Computed values

Cu2PbO2 in C2/c, -2.25% biaxial strain in the (010) plane by SevenNet-0 (machine-learned potential) => V/N 15 Å³ per atom [observed: unstrained Cu2PbO2 (C2/c): volume = 15.08 Å³/atom (diffraction)]
PbGeSe4 in Cmmm by DFT-PBE => density of states within about 0.2 eV of the Fermi energy 0.832 states/eV per atom
MgZnSSe in No. 156 by PET-OMAD-S (machine-learned potential) => frequency of the lowest Γ-point optical mode (negative values denote imaginary frequencies) 37.84 cm⁻¹
lithium germanide (LiGe) in No. 71 by DFT-r2SCAN => computed electronic band gap 0.0 eV